Formula	Space group	Method	Remark	Incompressibility [GPa]	lab value
Cu3Co4Ge2	P-3m1, trigonal	r²SCAN	doubtful	174	-
ZrSHCl	R3m	LDA	-	55	-
Zr3RhNi2	P4/mmm, tetragonal	SevenNet-l3i5 (machine-learned potential)	-	163	-
NaTaF6	Fm-3m, cubic	LDA	-	33	bulk modulus = 14.47 GPa (high-pressure powder diffraction)